* MnCoNiAl (P4mm, No. 99): PBEsol formation energy -0.3 eV per atom
* Mn5FeGe2 (Amm2, No. 38): SevenNet-0 (machine-learned potential) volume 12 Å³ per atom
* ordered Y3Sc0.5Al0.5N4 (C2/m, No. 12), biaxially strained by +0.5% in the (001) plane: PET-MAD-S 1.6+D3(BJ) (machine-learned potential) volume 13 Å³ per atom
* ordered Ba0.5Sr0.5TiO3 (Fm-3m, No. 225): PBE volume 13 Å³ per atom
* ZrTaCoSi2 (I-4m2, No. 119): PET-OMat-S (machine-learned potential) volume 16 Å³ per atom
* cupric oxide (CuO) (Cmce, No. 64), biaxially strained by +1.2% in the (001) plane: LDA density of states within about 0.2 eV of the Fermi level 0.789 states/eV per atom
* quadruple perovskite CaCu3V4O12: PBE volume 10 Å³ per atom [expt.: volume = 9.66 Å³/atom (diffraction)]
* Ca5CdO6 (Cm), -1.5% uniaxial strain along [100]: PBEsol mean electron effective mass 0.42 electron masses
* ZrCS (C2/m, No. 12), biaxially strained by -1% in the (001) plane: AM05 density of states within about 0.2 eV of the Fermi level 0.270 states/eV per atom
* SrAl2ZrO6 (Imm2, No. 44), P = 3 GPa: PBE0@PBE computed smallest direct gap 6.186 eV
* BaAl2ZrO6 (P4/mmm, No. 123): PBEsol lattice constant a 3.735 Å, lattice constant c 7.445 Å, density 6.052 g/cm³, mean distance to the nearest neighbour 1.995 Å
* NbTa2 (P-3m1): MACE-MPA-0 (machine-learned potential) formation energy 0.3 eV per atom
* Sc3In2AlN6 (C2/m, No. 12), biaxially strained by -1.5% in the (001) plane: PBE energy relative to the unstrained cell 7.015 meV/atom, mean in-plane stress, positive in tension -6.376 GPa
* ordered In0.5Al0.5N (P3m1, No. 156): PBEsol (remark: doubtful) static dielectric constant 11
* marcasite-type RuSb2 (Pnnm), +1% biaxial strain in the (001) plane: PET-OMat-S+D3(BJ) (machine-learned potential) lowest optical phonon at the zone centre (negative if imaginary) 89.93 cm⁻¹
* CrMoO6 (P4/mmm, No. 123), lattice fixed to that of WMoO6: PBE net magnetic moment 0.0 μB per atom